At the DFT-r2SCAN level, In2Al5Sb4As3 (space group R3m) (at 2 GPa) (remark: without LO-TO splitting) shows a highest zone-center phonon frequency of 381 cm⁻¹.

At the DFT-PBEsol level, In₅Pd₂Sr (space group Immm, #71) (remark: without LO-TO splitting) shows a highest zone-center phonon frequency of 212 cm⁻¹.

According to DFT-r2SCAN, TaLaBa₂O₆ (space group R-3, #148) (uniaxially strained by +1.6% along [1-100]) (remark: without LO-TO splitting) has a highest zone-center phonon frequency of 779 cm⁻¹.

At the HSE03 level, Ti4RuAg (space group P4/mmm) (remark: without LO-TO splitting) shows a highest zone-center phonon frequency of 347 cm⁻¹.

According to DFT-PBEsol, Nb₂GaAlO₈ (space group Cm, #8) (remark: without LO-TO splitting) has a highest zone-center phonon frequency of 913 cm⁻¹.

At the PET-OMat-S (machine-learned potential) level, Pt₂RhSc (space group P4/mmm, #123) (uniaxially strained by -2% along [100]) (remark: without LO-TO splitting) shows a highest zone-center phonon frequency of 235 cm⁻¹.

At the r2SCAN+D3(BJ) level, CuSnS3 (space group R-3) (-2.25% uniaxial strain along [0001], other dimensions held) (remark: without LO-TO splitting) shows a highest zone-center phonon frequency of 354 cm⁻¹.

According to DFT-r2SCAN, SnCaBa₂Te₄ (space group P2/m, #10) (remark: without LO-TO splitting) has a highest zone-center phonon frequency of 168 cm⁻¹.

At the SevenNet-0+D3(BJ) (machine-learned potential) level, Mg₄S₂SeTe (space group Amm2, #38) (remark: without LO-TO splitting) shows a highest zone-center phonon frequency of 323 cm⁻¹.

At the DFT-PBEsol level, Bi₂SrS₆ (space group P-31m, #162) (uniaxially strained by +2% along [1-100]) (remark: without LO-TO splitting) shows a highest zone-center phonon frequency of 288 cm⁻¹.

At the rVV10 level, 1T-PtSe₂ (space group P-3m1, #164) (remark: without LO-TO splitting) shows a highest zone-center phonon frequency of 206 cm⁻¹.

At the DFT-PBEsol level, MgLu2GeO6 (space group R3) (remark: without LO-TO splitting) shows a highest zone-center phonon frequency of 661 cm⁻¹.

According to PET-OMAD-S (machine-learned potential), PtAu (space group R-3m) (remark: without LO-TO splitting) has a highest zone-center phonon frequency of 170 cm⁻¹.

At the DFT-r2SCAN level, GaAgPd₂ (space group I4/mmm, #139) (remark: without LO-TO splitting) shows a highest zone-center phonon frequency of 207 cm⁻¹.

Experiment gives unstrained HfO2 (P21/c) a highest zone-centre phonon of 773 cm⁻¹ (Raman scattering). At the DFT-PBEsol level, tetragonal HfO₂ ((100) plane strained biaxially by -2.4%) (remark: without LO-TO splitting) shows a highest zone-center phonon frequency of 687 cm⁻¹.

At the PET-MAD-S 1.6 (machine-learned potential) level, Cd₃GeN (space group Pm-3m, #221) (remark: without LO-TO splitting) shows a highest zone-center phonon frequency of 416 cm⁻¹.

At the DFT-PBEsol level, CdIr₇ (space group Fm-3m, #225) (remark: without LO-TO splitting) shows a highest zone-center phonon frequency of 236 cm⁻¹.

At the HISS level, La4O (space group Pm-3m) (remark: without LO-TO splitting) shows a highest zone-center phonon frequency of 232 cm⁻¹.

According to DFT-r2SCAN, Sr₂SiO₄ (space group I4/mmm, #139) (constrained to the Ca₂SiO₄ lattice) (remark: without LO-TO splitting) has a highest zone-center phonon frequency of 749 cm⁻¹.

According to DFT-PBEsol, TaPd2 (space group Immm) (-0.75% biaxial strain in the (100) plane) (remark: without LO-TO splitting) has a highest zone-center phonon frequency of 215 cm⁻¹.

At the Stillinger-Weber (force field) level, Hg₇Se₆Te (space group R3m, #160) (at 0.5 GPa) (remark: without LO-TO splitting) shows a highest zone-center phonon frequency of 216 cm⁻¹.

According to DFT-PBEsol, PdAg₅ (space group R32, #155) (remark: without LO-TO splitting) has a highest zone-center phonon frequency of 187 cm⁻¹.

At the DFT-r2SCAN level, YAgS2 (space group P-3m1) (on the lattice of YAgSe2) (remark: without LO-TO splitting) shows a highest zone-center phonon frequency of 247 cm⁻¹.

At the DFT-PBEsol level, In₅P₂As₂Sb (space group Cm, #8) (uniaxially strained by -0.8% along [100]) (remark: without LO-TO splitting) shows a highest zone-center phonon frequency of 310 cm⁻¹.

At the DFT-HSE06 level, SrZrBi2O8 (space group C2/m) (remark: without LO-TO splitting) shows a highest zone-center phonon frequency of 736 cm⁻¹.

At the DFT-r2SCAN level, Au₂TiHf (space group P4mm, #99) ((001) plane strained biaxially by -0.75%) (remark: without LO-TO splitting) shows a highest zone-center phonon frequency of 255 cm⁻¹.

According to DFT-PBEsol, Al₆AuLa (space group P4/mmm, #123) (remark: without LO-TO splitting) has a highest zone-center phonon frequency of 427 cm⁻¹.

According to DFT-HSE06, CuAuLa₂ (space group P4/mmm, #123) (remark: without LO-TO splitting) has a highest zone-center phonon frequency of 113 cm⁻¹.

At the DFT-PBEsol level, SnHfGe₂O₈ (space group Cmmm, #65) (remark: without LO-TO splitting) shows a highest zone-center phonon frequency of 796 cm⁻¹.

According to DFT-r2SCAN, AgRb₂Cs₃Sb₂ (space group R-3m, #166) (remark: without LO-TO splitting) has a highest zone-center phonon frequency of 179 cm⁻¹.

According to DFT-HSE06, Sc2GeSe (space group P63/mmc) (on the lattice of Sc2GeTe) (remark: without LO-TO splitting) has a highest zone-center phonon frequency of 276 cm⁻¹.

According to PET-OMat-S (machine-learned potential), ZnAuSr (space group Imma, #74) (remark: without LO-TO splitting) has a highest zone-center phonon frequency of 137 cm⁻¹.